Calculations on Ca3SeC3 (11-20) (P-6m2) (thickness t = 6.1 Å) with HSE06 yield a calculated Eg^dir of 0.879 eV.

With HSE06, we obtain for Y2Sc4Sn3O2 (101) (I4/mmm) (thickness t = 8.5 Å) (remark: doubtful: the gap is so narrow that the bands may be crossed or inverted) a calculated Eg^dir of 0.107 eV.

Calculations on Mg2CdO3 (010) (Cc) (thickness t = 15.1 Å) with HISS yield a calculated Eg^dir of 4.100 eV.

With HSE06, we obtain for InAlSe2 (010) (P-1) (thickness t = 15.1 Å) a calculated Eg^dir of 1.905 eV.

With rMS-RPBEl, we obtain for In2SnBr2I2 (C2/m) a calculated Eg^dir of 1.699 eV.

Calculations on MgZn2O3 (Cc) with HSE06 yield a calculated Eg^dir of 3.233 eV. As measured, MgZn2O3 (alloy, P63mc) has a band gap of 3.99 eV (film, optical transmission).

Calculations on Al4NP3 (R3m) with HSE06 yield a calculated Eg^dir of 1.193 eV.

Calculations on K2HOBr (P2_1/m) with r2SCAN yield a calculated Eg^dir of 4.278 eV.

With HSE06, we obtain for wurtsalt ZnZrN2 (P3m1) a calculated Eg^dir of 3.958 eV.

Calculations on In2Sb4Te9 (Cm) with vdW-DF yield a calculated Eg^dir of 0.451 eV.

With r2SCAN+D3(BJ)-ATM, we obtain for CdHfF6 (Fm-3m) a calculated Eg^dir of 7.053 eV.

With HSE06, we obtain for YInV2O8 (100) (I-4m2) (thickness t = 10.5 Å) a calculated Eg^dir of 4.259 eV.

With PBEsol, we obtain for SrInClBr2 (010) (P2_1/m) (thickness t = 11.8 Å) a calculated Eg^dir of 3.082 eV.

With HSE06+D3, we obtain for a sheet of AgNCO (P21/m) (1 layer) a calculated Eg^dir of 5.127 eV.

Calculations on Rb2PdF3Cl (110) (Amm2) (thickness t = 5.3 Å) with HISS yield a calculated Eg^dir of 4.787 eV.

With HSE06, we obtain for Cd3HgS2Te2 (P3m1) a calculated Eg^dir of 0.512 eV and an orientationally averaged effective hole mass (harmonic average) of 0.209 m0.

With HSE12, we obtain for Pt3TeS2Se3 (Cm) (remark: doubtful) a calculated Eg^dir of 0.992 eV.

With HSE06, we obtain for GaMoO4F (P4/nmm) a calculated Eg^dir of 4.748 eV.

With r2SCAN+rVV10, we obtain for a 2D sheet of Ge2PtSe2Te2 (C2/m) (2 layers thick) a calculated Eg^dir of 0.734 eV.

Calculations on In5GaSb6 (C2) with HSE06 yield a calculated Eg^dir of 0.301 eV and an orientationally averaged effective hole mass (harmonic average) of 0.046 m0.

With LDA, we obtain for the (010) surface of PbO2 (Pnnm) (12.5 Å film) a calculated Eg^dir of 0.438 eV.

Calculations on the (11-20) surface of Mg2SeTe (R3m) (10.9 Å film) with HSE06 yield a calculated Eg^dir of 3.135 eV.

With r2SCAN+D4+SOC, we obtain for AlAsSiS (P3m1) a calculated Eg^dir of 2.394 eV.

Calculations on Ag2SnTe3 (110) (Cmc2_1) (thickness t = 20.2 Å) with HSE06 yield a calculated Eg^dir of 1.012 eV.

Calculations on HfGeN2O (010) (Cc) (thickness t = 12.3 Å) with PBEsol yield a calculated Eg^dir of 1.908 eV.

Calculations on the (100) surface of BaMg2O3 (Immm) (8.9 Å film) with HSE06 yield a calculated Eg^dir of 3.570 eV.

With HSE06+D3, we obtain for Hf3Zr2SSe9 (Cm) a calculated Eg^dir of 1.301 eV.

With LDA, we obtain for a sheet of ZrF4 (Ccce) (1 layer) a calculated Eg^dir of 5.612 eV.

With HSE06, we obtain for BaBiS2F (100) (P4/nmm) (thickness t = 8.4 Å) a calculated Eg^dir of 1.801 eV.

With HISS, we obtain for Ga2SiS (I-42d) a calculated Eg^dir of 2.586 eV.

Calculations on Rb2CaCl2I2 (I4/mmm) with HSEsol yield a calculated Eg^dir of 5.020 eV and an orientationally averaged effective hole mass (harmonic average) of 1.316 m0.

With sX-LDA, we obtain for Hf3Zr2S5Se5 (Cm) a calculated Eg^dir of 1.038 eV and an orientationally averaged effective hole mass (harmonic average) of 0.303 m0.